Calculated properties

| Crystal | Space group | System | Theory | Volume [Å³/atom] | lab value |
|---|---|---|---|---|---|
| B2 cobalt monoaluminide | - | at 3 GPa | PW91 | 11 | - |
| Al₄PAs₃ | No. 8 | - | LAK | 23 | - |
| CoNi₂TeO₆ | No. 146 | - | PBE | 11 | - |
| cubic caesium tin iodide | - | - | PET-MAD-S 1.6 (machine-learned potential) | 48 | CsSnI3 (Pnma): volume = 43.59 Å³/atom (300 K, diffraction) |
| Rb6NiHgBi4 | Pmmn | - | PBE | 46 | - |
| SrPbAsI | No. 25 | at 0.5 GPa | PBE | 47 | - |
| body-centered cubic vanadium metal | - | at 7.5 GPa | PBEsol | 13 | V (Im-3m) at ambient pressure: volume = 13.83 Å³/atom (diffraction) |
| CdZn₂S₃ | No. 156 | - | PBEsol | 21 | - |
| MgSnO₂ | No. 99 | at 2 GPa | r2SCAN+D3(BJ) | 16 | - |
| BST 50/50 | No. 123 | -1% uniaxial strain along [001] | PBEsol | 12 | - |
| HfTiSi₂ | No. 26 | -2.4% uniaxial strain along [100] | CHGNet 0.3.0 (machine-learned potential) | 16 | - |
| SrNi₂As₂ | No. 139 | +3% biaxial strain in the (001) plane | r2SCAN | 18 | - |
| scandium(II) chloride | No. 225 | - | r2SCAN | 21 | - |
| SrTaNb₂O₆ | No. 38 | - | r2SCAN | 13 | - |
| InGaPAs | No. 25 | -0.75% biaxial strain in the (001) plane | MACE-MPA-0+D3(BJ) (machine-learned potential) | 24 | - |
| WTi₃Si₂Ge₂ | No. 6 | - | PBEsol | 15 | - |
| SnSi₂CGe₂ | No. 156 | at 8 GPa | CHGNet 0.3.0 (machine-learned potential) | 16 | - |
| L12 AuCu₃ | No. 221 | - | LAK | 14 | volume = 13.08 Å³/atom (diffraction) |
| fluorite-type tin(IV) oxide | - | - | PBEsol | 11 | SnO2 (P42/mnm): volume = 11.92 Å³/atom (diffraction) |
| TbAl4 | Imma | -3% biaxial strain in the (001) plane | MACE-MPA-0 (machine-learned potential) | 18 | - |
| RbCdSb | No. 129 | +2.4% biaxial strain in the (001) plane | r2SCAN | 36 | - |
| Ti₃SiO₈ | No. 148 | - | LDA | 9 | - |
| carbon | No. 166 | +1.2% biaxial strain in the (0001) plane | vdW-DF2 | 9 | unstrained C (Fd-3m): volume = 5.67 Å³/atom (313 K, diffraction) |
| GaAlN2 | P3m1 | - | r2SCAN | 11 | - |
| Ni₄SiGe₃ | No. 8 | -0.8% uniaxial strain along [100] | PBEsol | 13 | - |
| InAl₂P₃ | No. 156 | - | LDA | 17 | - |
| rutile titanium(IV) oxide | - | -0.8% uniaxial strain along [001] | GFN1-xTB (tight binding) | 9 | unstrained TiO2 (P42/mnm): volume = 10.39 Å³/atom (300 K, diffraction) |
| Nb₃TaO₈ | No. 65 | - | PBEsol | 12 | - |
| 1:2 ordered perovskite barium magnesium niobium oxide | - | at 2.5 GPa | r2SCAN | 13 | Ba3MgNb2O9 (P-3m1) at ambient pressure: volume = 13.64 Å³/atom (diffraction) |
| Ti₄S₅TeSe₂ | No. 8 | - | PET-OMat-S (machine-learned potential) | 22 | - |
| spinel CdCr2S4 | Fd-3m | - | LDA+U | 19 | volume = 19.05 Å³/atom (diffraction) |
| HgZn₄S₅ | No. 160 | - | PBEsol | 20 | - |